Simulation summary

Compound; Space group; Method; Remark; Mean atomic volume [Å³/atom]; experiment
Mg₃SeTe₂; C2/m; PET-OMat-S (machine-learned potential); -; 24.7; -
Ge₂Bi₂SeSTe₃; Cm; DFT-LDA; -; 28.6; -
SnSiGeC; Pmm2; MACE-MPA-0 (machine-learned potential); -; 18.1; -
Ni₉Al₂Ge; P3̄m1; SevenNet-l3i5 (machine-learned potential); -; 11.3; -
Ni3S2; R32; GGA-PBEsol; -; 12.8; volume 13.50 Å³/atom (diffraction)
CoRh2Ir; Pmm2; GGA-PBE; -; 13.6; -
TiB (titanium monoboride); Pnma; PET-MAD-S 1.6 (machine-learned potential); -; 10.6; volume 10.67 Å³/atom (diffraction)
baddeleyite-type NbNO; P21/c; SevenNet-l3i5 (machine-learned potential); -; 11.1; volume 10.65 Å³/atom (diffraction)
C11b tungsten disilicide; -; GGA-PBEsol; -; 13.4; volume 13.48 Å³/atom (diffraction)
AuPt; P4/mmm; EAM (force field); doubtful: it relaxed to a cell whose proportions differ from the given one's by over 8%; 17.0; -
TaCo₃; R3̄m; GGA-PBEsol; -; 11.5; volume 12.21 Å³/atom (diffraction)
TiPdSi₂; P2₁/m; GGA-PBEsol; -; 14.7; -
β-quartz GeO2; P6222; rigid-ion Morse (force field); -; 17.1; GeO2 (P42/mnm): volume 9.20 Å³/atom (diffraction)
rock-salt strontium selenide; -; DFT-LDA; -; 28.7; volume 30.23 Å³/atom (diffraction)
GaAl₅P₆; Pmm2; DFT-LDA; -; 20.0; -
Li₂TaNbO₆; R3; GGA-PBEsol; -; 10.5; -
Ta₃Nb₂VN₆; P31m; PET-OMAD-S (machine-learned potential); -; 11.0; -
wurtzite gallium antimonide; -; PET-OMAD-S (machine-learned potential); -; 28.5; -
Li2PbTa2O7; I4/mmm; MACE-MPA-0 (machine-learned potential); -; 12.5; -
PdNiGe₂; Pmc2₁; MACE-MPA-0 (machine-learned potential); -; 15.1; -
Ge₂Si₅C₅; Cm; GFN1-xTB (tight binding); -; 16.3; -
GaSc2InO6; R3; MACE-MPA-0 (machine-learned potential); -; 11.8; -
Lu₂S₃ (lutetium sulfide); R3̄c; PBEsol+D3; -; 22.7; -
chalcopyrite AgGaSe2; I-42d; GGA-PBEsol; -; 24.5; volume 24.42 Å³/atom (diffraction)